compound; symmetry; case; functional; remark; electron affinity (EA) [eV]; lab value
Sn3GeO4; -; two-dimensional structure; r2SCAN; doubtful: it relaxed to a cell whose proportions differ from the given one's by over 8%; 2.92; -
3R-MoSSe; -; two-dimensional structure, 1-layer-thick film; PBE+D3(BJ); doubtful; 4.30; -
rhombohedral In5P4Sb; R3m, No. 160; (11-20) face, thickness t = 8.5 Å; PBEsol; -; 3.94; -
tetragonal HfZrO4; I41/a, No. 88; (110) face, thickness t = 5.3 Å; PBE; -; 2.73; -
trigonal GaAl2AsSb2; P3m1, No. 156; (11-20) face, thickness t = 6.4 Å; LAK; -; 4.66; -
orthorhombic BiSeI; Pnma, No. 62; (010) face, thickness t = 8.4 Å; PBE+D3(BJ); -; 3.82; BiSeI (Pnma): electron affinity = 4.1 eV (film, UPS ionisation energy minus the measured optical gap)
monoclinic Hf3S5Se; Cm, No. 8; two-dimensional structure, 2L; HSE06@PBE; -; 4.80; -
Janus SnSSe; -; two-dimensional structure, 1-layer-thick film; r2SCAN+D3(BJ); doubtful; 5.38; -
As2Te3; C2/m; sheet, 3 layers; LDA; -; 4.50; -
rhombohedral Al2O3; R3m, No. 160; (11-20) face, thickness t = 10.6 Å; PBEsol; -; 3.38; Al2O3 (phase not stated): electron affinity = 1.92 eV
tetragonal Tl2CdGeTe4; I-42m, No. 121; (100) face, thickness t = 12.5 Å; PBE; -; 4.45; -
trigonal InGa2PAs2; P3m1, No. 156; (11-20) face, thickness t = 6.1 Å; r2SCAN; -; 4.73; -
KAlTe2; I4/mcm; (101) surface, 5.3 Å film; PBEsol; -; 2.31; -
LaCuOSe; P4/nmm; (100) surface, 8.0 Å film; revTPSS; -; 2.11; -
SrZrO3; Pnma; (001) surface, 8.7 Å film; PBE; -; 2.15; -
tetragonal ScAlN2; P4/mmm, No. 123; (110) face, thickness t = 4.3 Å; PBE; -; 2.50; -
monoclinic BaNCSCl; P21/m, No. 11; (010) face, thickness t = 6.9 Å; HSE06@PBE; -; 1.13; -
TiO2; -; (110) thin film, ≈12-Å-thick layer; r2SCAN; -; 4.41; -
tetragonal Pb2SSe; P4/nmm, No. 129; (100) face, thickness t = 8.6 Å; PBEsol; -; 3.53; -
orthorhombic Al3P2As; Imm2, No. 44; (100) face, thickness t = 3.9 Å; revPBE+D3(BJ); -; 3.44; -
2H-WTe2; -; two-dimensional structure, 3L; HSE06@PBE; -; 3.39; -
BP; -; (110) thin film, thickness of about 10 Å, with substitution of the outermost P by As; HSE06@PBE; -; 4.32; -
orthorhombic BaSrPt2Sb6; Amm2, No. 38; (110) face, thickness t = 5.3 Å; PBE; -; 3.54; -
tetragonal B2Te5; I4/m, No. 87; (100) face, thickness t = 16.0 Å; HSE06; -; 4.27; -
monoclinic InS; C2/m, No. 12; two-dimensional structure, 1-layer-thick film; PBE+D3(BJ); -; 3.72; -
tetragonal K2HgO2; I4/mmm, No. 139; (110) face, thickness t = 8.3 Å; TPSS; -; 1.63; -
orthorhombic Si2CGe; Pmn21, No. 31; (100) face, thickness t = 8.1 Å; PBEsol; -; 4.66; -
trigonal Ge3Si; P3m1, No. 156; (11-20) face, 9.9 Å film with H-terminated surfaces; PBE; -; 3.42; -
ferroelectric orthorhombic ZrO2; -; (100) face, thickness t = 7.9 Å; HSE06@PBE; -; 3.04; ZrO2 (phase not stated): electron affinity = 2.5 eV
rock salt SrS; -; (001) face, thickness t = 12.1 Å; HSE06; -; 1.62; -
rhombohedral InAlPSb; R3m, No. 160; (11-20) face, thickness t = 4.3 Å; PBE; -; 3.64; -
M'-type YTaO4; -; (010) face, thickness t = 5.4 Å; HSE06@PBE; -; 2.26; -